Computed values

InGa2Sb3 in I-4m2 (+2.4% biaxial strain in the (100) plane, other dimensions held) was studied in DFT-r2SCAN, where its lowest optical phonon at the zone centre (negative if imaginary) equals 44.75 cm⁻¹.
Within DFT (LDA), Cr2 F1 H1 in P-4m2 (P = 6 GPa) (remark: not the ground state) is found to have a density of states within about 0.2 eV of the Fermi level of 1.145 states/eV per atom and a largest spin moment on one atom of 0.000 μB.
c-ZrO₂ was studied in HSE06@PBE, where its theoretical smallest direct gap equals 5.700 eV. Experiment gives ZrO2 (monoclinic, P21/c) a smallest direct gap of 5.3 eV (electron energy loss spectroscopy).
Within DFT-PBE, TaNbS5 in Imma is found to have a density of 4.134 g/cm³, a mean distance to the nearest neighbour of 2.344 Å, a lattice constant a of 4.840 Å, a lattice constant b of 9.484 Å, a lattice constant c of 15.20 Å and a mean distance from the S site to its first shell of neighbours of 2.442 Å.